Calculated properties

AM05 gives Pt2Ni2GeSi3 (space group Pm) a formation energy from the elements of -0.58 eV atom⁻¹. SCC-DFTB (tight binding) predicts that 2H-Ag has a density of electronic states g(E) within roughly 0.2 eV on either side of the Fermi level of 0.351 states/eV per atom, an average band velocity magnitude at E_F of 11.26 10⁵ m/s and an energy relative to fcc of -0.21 meV/atom. HSE06 gives Ga2TeS (space group Fmmm) (at 4.5 GPa) a calculated energy band gap of 0.00 eV. CHGNet 0.3.0 (machine-learned potential) predicts that Ba4FeNiO8 (space group Pc, monoclinic) (biaxially strained by +2.25% in the (001) plane) has an E_strained − E_unstrained of 3.829 meV/atom and an average in-plane normal stress (+ tensile, − compressive) of 1.558 GPa. mBJ predicts that rutile NiF2 has a largest local magnetic moment (spin contribution) of 1.870 Bohr magnetons. In the lab, it shows an ordered moment of 2 μB (tetragonal, for Ni, 23 K). PBE predicts that CdZnS2 (space group P3m1, trigonal) (biaxially strained by -4.5% in the (0001) plane) (remark: doubtful) has a relative permittivity ε_r (electronic contribution, averaged over directions) of 6.251 and a n_∞ (orientational average) of 2.500. GFN1-xTB (tight binding) gives GaB3N3As (space group Pmm2, orthorhombic) (under 2 GPa pressure) (remark: doubtful: it relaxed to a cell whose proportions differ from the given one's by over 8%) a volume of 10.7 Å3/atom. LDA predicts that NbAl2 (space group I4/mmm, tetragonal) (under 3 GPa pressure) has a density of electronic states g(E) within roughly 0.2 eV on either side of the Fermi level of 0.716 states/eV per atom and an average band velocity magnitude at E_F of 4.477 10⁵ m/s. PBE gives NbSiC2 (space group P63mc, hexagonal) (lattice parameters set to TiSiC2 values) a mean NN distance of 1.928 Å and a mean bond length between the Nb site and its 4 nearest neighbours of 2.050 Å. PBEsol predicts that rock-salt AgCl (space group Fm-3m) (on the lattice of NaCl) (remark: without LO-TO splitting) has an ω_max(Γ) of 73 1/cm. Experimentally, unstrained AgCl (Fm-3m) has a highest zone-centre phonon of 119 cm⁻¹ (25 K, far-infrared reflection). PBEsol predicts that WZ InAs (biaxially strained by +0.5% in the (0001) plane) has a strain perpendicular to the (0001) plane of -0.281 %. r2SCAN gives a sheet of VS2 a spin polarization P close to the Fermi level of -11.66 %. HSE06@PBE predicts that GeSiO4 (space group Cmmm, orthorhombic) (+2% strain along the [100] axis, no transverse cell relaxation) has a calculated smallest valence-to-conduction band gap at the same k-point of 4.831 eV. r2SCAN gives Sn3Ge4SeTe6 (space group Cm, monoclinic) (biaxially strained by -3% in the (001) plane) a volume of 29.0 Å3/atom. PW91 gives C15 ZrV2 (space group Fd-3m, cubic) a density of electronic states g(E) within roughly 0.2 eV on either side of the Fermi level of 1.828 states/eV per atom. PBE+D3(BJ) predicts that Al8Se5S3 (space group P3m1, trigonal) has a volume of 23.3 Å3/atom. PBE predicts that Tl2ZnCl4 (space group P21, monoclinic) has a formation energy from the elements of -1.14 eV atom⁻¹. LDA+U gives CdCrF4 (space group I4/mcm, tetragonal) an average electron effective mass of 0.49 m0. SevenNet-l3i5 (machine-learned potential) predicts that Mn2FeCo (space group P4/mmm) (remark: doubtful: it relaxed to a cell whose proportions differ from the given one's by over 8%; without LO-TO splitting) has an ω_max(Γ) of 275 1/cm. PBEsol gives a sheet of AlSb (+0.75% uniaxial strain in its plane, at right angles to a shortest lattice vector) a minimum optical phonon frequency ω_min at the Γ point (imaginary modes negative) of 52.29 1/cm. PBE predicts that SnSiSe4 (space group F-43m, cubic) has a volume of 63.8 Å3/atom. r²SCAN+rVV10 gives Hg2SO4 (space group P2/c, monoclinic) a calculated energy band gap of 2.29 eV. PBE+U predicts that TlMnPO4 (space group P21/c) has a magnetic moment of 0.00 Bohr magnetons per atom. PBE predicts that cubic Na3SbSe4 (space group I-43m) (-1.2% biaxial strain in the (001) plane) has a calculated energy band gap of 0.91 eV. PBEsol gives HfTi3NbN5 (space group R3m, rhombohedral) a formation energy from the elements of -1.80 eV atom⁻¹. PET-OMat-S (machine-learned potential) gives AgCuIn2Se4 (space group Ama2, orthorhombic) a S-wave velocity of the polycrystalline material of 1.679 km/s and a θ_D from elastic constants of 186.8 K. PBEsol predicts that face-centered cubic Zn has a density of electronic states g(E) within roughly 0.2 eV on either side of the Fermi level of 0.318 states/eV per atom, an elastic constant C11 of 131.0 GPa, an elastic constant C12 of 65.33 GPa and an elastic constant C44 of -3.09 GPa. LDA predicts that Na2TaNbO6 (space group R-3, rhombohedral) has a calculated smallest valence-to-conduction band gap at the same k-point of 2.279 eV. PBE gives ZrWSi4 (space group F222, orthorhombic) (remark: doubtful: it includes the strain energy of another functional's geometry) a formation energy from the elements of -0.38 eV atom⁻¹. MACE-MPA-0+D3(BJ) (machine-learned potential) predicts that GaAlAs2 (space group Cm, monoclinic) (+1.6% [100] uniaxial strain) has a volume of 23.0 Å3/atom. PW91 predicts that Fe2RhCo (space group P4/mmm, tetragonal) has a density of electronic states g(E) within roughly 0.2 eV on either side of the Fermi level of 0.887 states/eV per atom, an average band velocity magnitude at E_F of 2.779 10⁵ m/s, a spin polarization P close to the Fermi level of -65.56 % and a largest local magnetic moment (spin contribution) of 2.876 Bohr magnetons. PBE gives ScBiTi2O6 (space group R3, rhombohedral) a volume of 12.2 Å3/atom.